Calculated properties

Crystal & Symmetry & System & Method & Theoretical E$_{g}$ [eV] & measured \\
\hline
trigonal MgCdSSe & P3m1 & -1.2% biaxial strain in the (10-10) plane & vdW-DF-cx & 1.50 & - \\
monoclinic Mg$_{3}$CdZn$_{4}$O$_{8}$ & Pm & +3% biaxial strain in the (001) plane & PW91 & 1.27 & - \\
Ga3AlSb4 & P3m1 & - & GLLB-SC & 0.40 & - \\
monoclinic Ta$_{2}$Ru$_{2}$PtCo$_{3}$ & C2/m & - & DFT-r2SCAN & 0.00 & - \\
CaReH9 & P63/mmc & - & HSE06@PBE & 4.46 & - \\
monoclinic CoNi$_{2}$Pd & P2/m & - & optB88-vdW & 0.00 & - \\
trigonal GaAl$_{3}$N$_{4}$ & P3m1 & - & HSE06@PBE & 4.71 & GaAl3N4 (alloy, P63mc): band gap 5.2 eV (film, doped, 295 K, photoluminescence) \\
trigonal Ge$_{3}$Si & P3m1 & -4.5% biaxial strain in the (0001) plane, other dimensions held & B3PW91 & 1.08 & - \\
rhombohedral ZrNb$_{4}$C$_{2}$N$_{3}$ & R3m & - & SCAN & 0.00 & - \\
rhombohedral InGaN$_{2}$ & R$\bar{3}$m & - & HSE06@PBE & 1.26 & In0.5Ga0.5N (alloy, wurtzite, P63mc): band gap 1.75 eV (film, 295 K, optical absorption) \\
tetragonal Mg$_{2}$SnSiN$_{4}$ & I$\bar{4}$ & - & HSE06@PBE & 3.39 & - \\
tetragonal TiO$_{2}$ & P4$_{2}$/nmc & on the lattice of ZrO2 & GW (G₀W₀@PBE) & 2.77 & unstrained TiO2 (anatase, I41/amd): band gap 3.2 eV \\
Li2CaSiO4 & P3121 & - & PBE0@PBE & 7.45 & - \\
rock-salt SrS & Fm-3m & - & GW (G₀W₀@LDA) & 4.19 & band gap 4.1 eV \\
NiAs-type PdTe & - & - & DFT-r2SCAN & 0.00 & band gap 0 eV (a metal, no gap) \\
tetragonal Ga$_{7}$AlAs$_{8}$ & P$\bar{4}$m2 & - & DFT-PBEsol & 0.58 & - \\
monoclinic Sn$_{3}$GeSe$_{4}$ & Pm & -1% biaxial strain in the (001) plane & HSE06@PBE & 0.74 & - \\
orthorhombic NbMoN$_{2}$ & Imm2 & -1.5% biaxial strain in the (001) plane & DFT-PBEsol & 0.00 & - \\
K4Cl3Br & Pmmm & -1.2% biaxial strain in the (010) plane & HSE06@PBE & 6.03 & - \\
rhombohedral Li$_{8}$PbO$_{6}$ & R$\bar{3}$ & -2% biaxial strain in the (11-20) plane & HSE06@PBE & 4.17 & - \\
orthorhombic BaCaZr$_{2}$O$_{6}$ & Imm2 & - & DFT-PBEsol & 3.55 & - \\
chalcopyrite CuInSe$_{2}$ & - & +3% biaxial strain in the (001) plane, other dimensions held & DFT-PBE & 0.00 & unstrained CuInSe2 (I-42d): band gap 1.03 eV \\
monoclinic Bi$_{2}$TaNbO$_{8}$ & Pm & - & PBE0@PBE & 4.15 & - \\
Mo2SSe3 & P3m1 & - & HSE06@PBE & 1.12 & - \\
tetragonal RuPt$_{4}$ & I4/mmm & - & DFT-PBE & 0.00 & - \\
trigonal K$_{2}$GeF$_{6}$ & - & +0.75% uniaxial strain along [0001] & HSE06@PBE & 8.45 & - \\
cubic Co & Fm$\bar{3}$m & - & PW91 & 0.00 & band gap 0 eV (A1, metallic, no gap) \\
trigonal Ta$_{2}$NbCo$_{9}$ & P$\bar{3}$m1 & +3% uniaxial strain along [11-20] & DFT (LDA) & 0.00 & - \\
SrAl2ZrO6 & R32 & on the lattice of BaAl2ZrO6 & DFT-PBE & 3.43 & - \\
1T-SnSe$_{2}$ & P$\bar{3}$m1 & +1.5% uniaxial strain along [1-100] & GW (G₀W₀@PBE) & 0.61 & unstrained SnSe2 (P-3m1): band gap 1.02 eV \\
rhombohedral AuAlPCl & R3m & - & DFT-r2SCAN & 0.00 & - \\
B$_{2}$PN & - & two-dimensional crystal & GFN1-xTB (tight binding) & 1.08 & - \\